cubic BaFeO3 (Pm-3m), +0.5% biaxial strain in the (001) plane by DFT-PBE → net moment 0.70 μB per atom [expt.: unstrained BaFeO3 (cubic perovskite, Pm-3m): saturation moment per atom 0.7 μB (powder, in a saturating field, magnetisation)]
Ge2CrMoTe6, 2D sheet by DFT-PBE → net moment 0.60 μB per atom
Fe2OF3 (Cmcm, no. 63), (001) biaxial strain, ε∥ = +1%, ε⊥ = 0 by DFT-PBE (remark: not the ground state) → net moment 1.50 μB per atom
VNbSe4 (P-6m2, no. 187) by vdW-DF-cx → net moment 0.14 μB per atom
TiAu2 (I4/mmm, no. 139), -0.8% (001) biaxial strain by DFT-PBE → net moment 0.12 μB per atom
Mg2IrNiO6 (P21/c, no. 14) by DFT-r2SCAN → net moment 0.29 μB per atom
face-centered cubic Co, -0.75% axial strain in the [111] direction by DFT-PBE → net moment 1.66 μB per atom [expt.: unstrained Co (fcc, Fm-3m): saturation moment per atom 1.7 μB (bulk phase value)]
Bi2RuFeO6 (R3), +2% biaxial strain in the (0001) plane by DFT-PBE → net moment 0.37 μB per atom